DFT results

ScLuO3, thin (001)-oriented layer, about 12 Å thick (on the ordered crystal's own axes) by rVV10 => calculated minimum direct energy gap 3.731 eV
rock-salt YN(110), 20.8 Å film by HSE06@PBE (remark: doubtful: the step to a band edge, which was taken from another method's bands, may not hold here) => calculated minimum direct energy gap 1.243 eV; vs expt.: bulk YN (Fm-3m): smallest direct gap = 1.45 eV (powder, optical absorption edge)
In3P2As(010) [Imm2, #44], 19.2 Å film by PBE => calculated minimum direct energy gap 0.573 eV
Ga6PAs5 [Cm], (010) surface, 18.2 Å film by HSE06@PBE => calculated minimum direct energy gap 1.459 eV
InP, (110) film, about 8 Å thick, with Bi for the outermost P by PBEsol (remark: doubtful: the gap is so narrow that the bands may be crossed or inverted) => calculated minimum direct energy gap 0.162 eV
ordered Ga0.2Al0.8As(100) [Imm2, #44], 8.1 Å film by PBEsol => calculated minimum direct energy gap 1.142 eV
half-Heusler HfPtGe(110) [F-43m, #216], 10.8 Å film by HSE06 => calculated minimum direct energy gap 0.496 eV
GeSi5(100) [Imm2, #44], 7.8 Å film, hydrogen-capped by r2SCAN => calculated minimum direct energy gap 1.415 eV